Computed values

Compound  Space group  Case  Functional  Volume per atom [A^3/atom]  measured
GeHfO4  P-42_1m  +1.2% equibiaxial strain in (001)  revTPSS  11.3  unstrained GeHfO4 (I41/a): volume 10.34 Å³/atom (diffraction)
Hf3ZrN2  Cc  -  PET-OMat-S (machine-learned potential)  15.7  -
AlGaSb2  P-4m2  -  MS2  28.9  -
Hf2O8SiZr  I-4m2  -1.5% equibiaxial strain in (001)  PET-OMat-S (machine-learned potential)  12.0  -
Sn4SSe3  Pmmm  -  GGA-PBEsol  25.7  -
In2MgO6Zn2  R3m  +1.6% equibiaxial strain in (0001)  MACE-MPA-0+D3(BJ) (machine-learned potential)  13.3  -
hcp Mg  -  -1.5% equibiaxial strain in (10-10)  PBE+D3(BJ)  21.1  unstrained Mg (P63/mmc): volume 23.79 Å³/atom (diffraction)
AsIn4P3  P-43m  -  GFN1-xTB (tight binding)  26.9  -